Computed values

EAM (force field) gives PdCo$_{4}$Fe$_{5}$ [P4/m] (uniaxial [110] strain of -1.6%) a volume of 12 Å³/atom.
PET-MAD-S 1.6+D3(BJ) (machine-learned potential) gives magnesium fluoride [Imma] (relaxed from Imma) a volume of 18 Å³/atom. As measured, MgF2 (P42/mnm) has a volume of 10.87 Å³/atom (diffraction).
SevenNet-l3i5 (machine-learned potential) gives ordered Rb$_{0.75}$Cs$_{0.25}$Cl$_{0.75}$I$_{0.25}$ [Pm$\bar{3}$m] a volume of 44 Å³/atom.
SevenNet-0 (machine-learned potential) gives B2 AlRu [Pm-3m] a volume of 14 Å³/atom. Experiment gives it a volume of 13.39 Å³/atom (diffraction).
GGA-PBE gives Al$_{7}$N$_{2}$P$_{3}$As$_{2}$ [Imm2] a volume of 18 Å³/atom.
GFN1-xTB (tight binding) predicts that ordered Ge$_{0.25}$Si$_{0.75}$ [P$\bar{4}$m2] (biaxially strained by -3% in the (001) plane) has a volume of 22 Å³/atom.
PET-OMAD-S (machine-learned potential) predicts that PdLiKBr$_{4}$ [Pmmm] has a volume of 29 Å³/atom.
GGA-PBEsol gives In6Se7 [P21/m] (-0.8% uniaxial strain along [010]) a volume of 25 Å³/atom. Experiment gives unstrained In6Se7 (P21) a volume of 25.55 Å³/atom (diffraction).